DFT results

| Crystal | Space group | Functional | Result | experiment |
|---|---|---|---|---|
| La₂CuGaAl₆ intermetallic | P4mm | DFT (r2SCAN) | unscreened plasma energy of free electrons 2.91 eV; least unscreened plasma energy over polarisations 2.53 eV; lowest plasmon 13.68 eV; plasmonic quality −ε1/ε2 at 633 nm 0.12; sunlight absorbed by an opaque piece 37 %; daylight through a 10 nm film 18 % | - |
| magnesium iridium silicide (MgIr₂Si₂) | I4/mmm | DFT (r2SCAN) | reflectance (450 nm) 57 %; reflectance (550 nm) 57 %; reflectance (633 nm) 56 %; reflectance (650 nm) 56 % | - |
| Au2InGa | C2/m | DFT (r2SCAN) | volume 21 Å³ per atom | - |
| Ce | Cmcm | DFT (r2SCAN) | volume 25 Å³ per atom | Ce (Fm-3m): volume 34.37 Å³/atom (diffraction) |
| CaIr₂Zn₉ intermetallic | I4₁/amd | DFT (r2SCAN) | interband ε2 (0.5 eV) 107; interband ε2 (0.75 eV) 69; interband ε2 (1 eV) 49; interband ε2 (1.25 eV) 30; interband ε2 (1.5 eV) 24; interband ε2 (2 eV) 17 | - |
| thallium uranium plutonium selenide (Tl₃U₂PuSe₆) | C2/m | r²SCAN+rVV10 | mean Bader charge (Tl) 0.55 e; mean Bader charge (U) 1.84 e; mean Bader charge (Pu) 1.63 e; mean Bader charge (Se) -1.16 e | - |
| TlCdCl3 | Pnma | r²SCAN+rVV10 shifted to the HSE06 gap | refractive index at 589 nm (along a) 2.06; refractive index at 589 nm (along b) 2.07; refractive index at 589 nm (along c) 2.06 | - |
| CaCuMnTe3 | P21/m | r²SCAN+rVV10 | resistivity times mean free path along worst axis 117 ×10⁻¹⁶ Ω m²; spin polarisation of current 65 % | - |